- Ba2NiWO6 (space group Fm-3m): RPBE V/N 13.9 Å3/atom [experiment: volume 13.11 Å³/atom (diffraction)]